Calculated properties

Task: estimate the SevenNet-0 (machine-learned potential) result for Hf2CP (R3m).
Answer: modulus of rigidity (Hill average) 22.87 GPa, aggregate Young's modulus Y (VRH) 64.61 GPa, C11 155.9 GPa, C12 94.19 GPa, C13 96.95 GPa and C33 239.9 GPa

Task: estimate the PET-OMAD-S (machine-learned potential) result for PtBiSe (P2_13).
Answer: modulus of rigidity (Hill average) 35.06 GPa, aggregate Young's modulus Y (VRH) 94.22 GPa, C11 154.1 GPa, C12 73.64 GPa, C44 31.99 GPa and Voigt-Reuss-Hill Poisson ratio ν_VRH 0.344

Q: What does PBEsol give for AlB2-type yttrium diboride (remark: doubtful)?
A: The modulus of rigidity (Hill average) is 160.7 GPa, the Voigt-Reuss-Hill Poisson ratio ν_VRH is 0.145, the polycrystalline longitudinal sound velocity is 8.653 km s⁻¹, the polycrystalline shear wave velocity is 5.575 km s⁻¹ and the ΘD (elastic) is 799.7 K.

Q: What does PBEsol give for BeZnSe2 (P3m1)?
A: The modulus of rigidity (Hill average) is 36.74 GPa, the aggregate Young's modulus Y (VRH) is 93.97 GPa, the C11 is 118.8 GPa, the C12 is 47.98 GPa and the C13 is 37.31 GPa.

Task: estimate the PET-OMAD-S (machine-learned potential) result for WMo2Ru (Fm-3m).
Answer: modulus of rigidity (Hill average) 80.59 GPa, aggregate Young's modulus Y (VRH) 220.5 GPa, C11 346.7 GPa, C12 245.3 GPa, C44 109.9 GPa and Voigt-Reuss-Hill Poisson ratio ν_VRH 0.368

Q: What does PET-MAD-S 1.6 (machine-learned potential) give for TiVC2 (P-4m2)?
A: The modulus of rigidity (Hill average) is 78.36 GPa, the aggregate Young's modulus Y (VRH) is 207.8 GPa, the C11 is 306.6 GPa, the C12 is 128.8 GPa, the C13 is 157.6 GPa and the C33 is 291.0 GPa.

Task: estimate the PET-OMAD-S (machine-learned potential) result for MgZn3Te4 (P-43m).
Answer: modulus of rigidity (Hill average) 19.70 GPa, aggregate Young's modulus Y (VRH) 51.51 GPa, maximum zone-centre vibrational frequency of the computational cell 266.6 1/cm, enthalpy of mixing ΔH_mix from the F-43m end members ZnTe and MgTe 14.00 meV atom⁻¹, Voigt-Reuss-Hill Poisson ratio ν_VRH 0.307 and polycrystalline longitudinal sound velocity 3.700 km s⁻¹

Q: What does PBEsol give for YScTa2O8 (P2)?
A: The modulus of rigidity (Hill average) is 49.90 GPa, the aggregate Young's modulus Y (VRH) is 133.1 GPa, the maximum zone-centre vibrational frequency of the computational cell is 810.4 1/cm, the enthalpy of mixing ΔH_mix from the P2/c end members YTaO4 and ScTaO4 is 21.50 meV atom⁻¹, the Voigt-Reuss-Hill Poisson ratio ν_VRH is 0.334 and the polycrystalline longitudinal sound velocity is 5.287 km s⁻¹.

Task: estimate the PET-OMAD-S (machine-learned potential) result for CaAl2Si2-type BaCd2As2 (P-3m1).
Answer: modulus of rigidity (Hill average) 25.99 GPa, aggregate Young's modulus Y (VRH) 65.84 GPa, C11 88.88 GPa, C12 28.24 GPa, C13 28.65 GPa and C33 75.33 GPa

Q: What does PBEsol give for NbAs (niobium monoarsenide) (I4_1md)?
A: The modulus of rigidity (Hill average) is 95.96 GPa, the aggregate Young's modulus Y (VRH) is 244.0 GPa, the C11 is 292.1 GPa, the C12 is 154.5 GPa, the C13 is 122.5 GPa and the C33 is 235.6 GPa.

Q: What does PET-OMAD-S (machine-learned potential) give for WSi3C4 (P3m1)?
A: The modulus of rigidity (Hill average) is 107.1 GPa, the aggregate Young's modulus Y (VRH) is 276.7 GPa, the C11 is 389.8 GPa, the C12 is 125.3 GPa, the C13 is 123.1 GPa and the C33 is 473.6 GPa.

Q: What does PET-OMAD-S (machine-learned potential) give for γ-VH2 (Fm-3m)?
A: The modulus of rigidity (Hill average) is 43.05 GPa, the aggregate Young's modulus Y (VRH) is 118.9 GPa, the C11 is 206.1 GPa, the C12 is 147.2 GPa, the C44 is 55.49 GPa and the Voigt-Reuss-Hill Poisson ratio ν_VRH is 0.381.

Task: estimate the SevenNet-0 (machine-learned potential) result for Mg2Ni3N (R-3m).
Answer: modulus of rigidity (Hill average) 56.61 GPa, aggregate Young's modulus Y (VRH) 151.1 GPa, C11 223.6 GPa, C12 103.3 GPa, C13 101.4 GPa and C33 332.3 GPa

Task: estimate the PBE result for NaCl-type caesium fluoride.
Answer: modulus of rigidity (Hill average) 9.54 GPa, aggregate Young's modulus Y (VRH) 24.86 GPa, C11 37.68 GPa, C12 12.70 GPa, C44 7.96 GPa and maximum zone-centre vibrational frequency of the computational cell 120.0 1/cm
Experiment gives it a shear modulus of 9.61 GPa (NaCl structure, polycrystal, 298 K, Voigt-Reuss-Hill average of single-crystal constants, from single-crystal elastic constants), a Young's modulus of 25.41 GPa (NaCl structure, polycrystal, 298 K, Voigt-Reuss-Hill average of single-crystal constants, from single-crystal elastic constants), a C11 of 44.06 GPa (NaCl structure, single crystal, 298 K, adiabatic, ultrasonic), a C12 of 15.4 GPa (rocksalt) and a C44 of 7.03 GPa (NaCl structure, single crystal, 298 K, adiabatic, ultrasonic).

Task: estimate the PBEsol result for Cs3RbCl4 (Pm-3m).
Answer: modulus of rigidity (Hill average) 7.04 GPa, aggregate Young's modulus Y (VRH) 18.29 GPa, maximum zone-centre vibrational frequency of the computational cell 116.8 1/cm, enthalpy of mixing ΔH_mix from the Fm-3m end members RbCl and CsCl 7.626 meV atom⁻¹, Voigt-Reuss-Hill Poisson ratio ν_VRH 0.299 and polycrystalline longitudinal sound velocity 2.744 km s⁻¹

Task: estimate the PET-OMat-S (machine-learned potential) result for RuIrCuPt (P4mm).
Answer: modulus of rigidity (Hill average) 117.1 GPa, aggregate Young's modulus Y (VRH) 300.5 GPa, C11 455.1 GPa, C12 110.0 GPa, C13 169.6 GPa and C33 296.1 GPa

Task: estimate the PET-OMAD-S (machine-learned potential) result for Mg3Sb2 (trimagnesium diantimonide) (C2/m).
Answer: modulus of rigidity (Hill average) 19.39 GPa, aggregate Young's modulus Y (VRH) 50.92 GPa, Voigt-Reuss-Hill Poisson ratio ν_VRH 0.313, polycrystalline longitudinal sound velocity 4.172 km s⁻¹, polycrystalline shear wave velocity 2.178 km s⁻¹ and ΘD (elastic) 245.8 K
Experimentally, Mg3Sb2 (P-3m1) has a shear modulus of 15.7 GPa (resonant ultrasound spectroscopy), a Young's modulus of 41 GPa (approximate value), a longitudinal speed of sound of 3.79 km/s, a transverse speed of sound of 1.98 km/s and a Debye temperature of 241 K (single crystal, calorimetric, T^3 term of low-temperature heat capacity).

Task: estimate the PBEsol result for TaAs (tantalum monoarsenide) (I4_1md).
Answer: modulus of rigidity (Hill average) 100.4 GPa, aggregate Young's modulus Y (VRH) 256.4 GPa, C11 309.7 GPa, C12 167.4 GPa, C13 132.3 GPa and C33 255.4 GPa

Task: estimate the PBEsol result for zinc-blende aluminium arsenide (F-43m) (under biaxial strain of -2.25% in the (001) plane).
Answer: modulus of rigidity (Hill average) 39.61 GPa, aggregate Young's modulus Y (VRH) 101.9 GPa, energy relative to the unstrained structure 8.211 meV atom⁻¹, avg. in-plane stress (+ = tension) -2.619 GPa and Voigt-Reuss-Hill Poisson ratio ν_VRH 0.286
In experiments on unstrained AlAs (F-43m), the shear modulus is 44 GPa and the Young's modulus is 116 GPa. In experiments on unstrained AlAs (zincblende, F-43m), the Poisson's ratio is 0.3.

Q: What does PET-OMAD-S (machine-learned potential) give for Cu4BrCl3 (P-43m)?
A: The modulus of rigidity (Hill average) is 10.42 GPa, the aggregate Young's modulus Y (VRH) is 29.56 GPa, the maximum zone-centre vibrational frequency of the computational cell is 250.0 1/cm, the enthalpy of mixing ΔH_mix from the F-43m end members CuBr and CuCl is 1.790 meV atom⁻¹, the Voigt-Reuss-Hill Poisson ratio ν_VRH is 0.419 and the polycrystalline longitudinal sound velocity is 3.963 km s⁻¹.

Task: estimate the PET-OMAD-S (machine-learned potential) result for 3C-gallium monophosphide.
Answer: modulus of rigidity (Hill average) 44.77 GPa, aggregate Young's modulus Y (VRH) 112.8 GPa, C11 118.6 GPa, C12 58.18 GPa, C44 58.27 GPa and maximum zone-centre vibrational frequency of the computational cell 355.3 1/cm
Measurements on GaP (F-43m) find a shear modulus of 56.5 GPa, a Young's modulus of 139 GPa (polycrystal, 298 K), a C11 of 140.5 GPa (zinc blende, 300 K), a C12 of 62 GPa (zincblende, 300 K) and a C44 of 71.6 GPa (cubic, single crystal, 298 K).

Q: What does PET-OMAD-S (machine-learned potential) give for Rb4I3F (Pm-3m)?
A: The modulus of rigidity (Hill average) is 6.41 GPa, the aggregate Young's modulus Y (VRH) is 16.35 GPa, the maximum zone-centre vibrational frequency of the computational cell is 97.76 1/cm, the Voigt-Reuss-Hill Poisson ratio ν_VRH is 0.276, the polycrystalline longitudinal sound velocity is 2.438 km s⁻¹ and the polycrystalline shear wave velocity is 1.357 km s⁻¹.

Task: estimate the PET-OMAD-S (machine-learned potential) result for ScAl2N3 (P3m1).
Answer: modulus of rigidity (Hill average) 74.43 GPa, aggregate Young's modulus Y (VRH) 195.1 GPa, C11 300.8 GPa, C12 112.9 GPa, C13 89.75 GPa and C33 362.2 GPa

Task: estimate the PET-OMAD-S (machine-learned potential) result for 3C-carborundum.
Answer: modulus of rigidity (Hill average) 173.5 GPa, aggregate Young's modulus Y (VRH) 409.3 GPa, C11 370.3 GPa, C12 134.1 GPa, C44 224.6 GPa and Voigt-Reuss-Hill Poisson ratio ν_VRH 0.179
As measured, it has a shear modulus of 192 GPa (zinc blende (3C, beta), quoted earlier experiment), a Young's modulus of 450 GPa (polycrystal, CVD, average of commercial grades), a C11 of 390 GPa (cubic), a C12 of 146 GPa (β (zincblende)), a C44 of 251 GPa (3C, Brillouin spectroscopy) and a Poisson's ratio of 0.17 (β).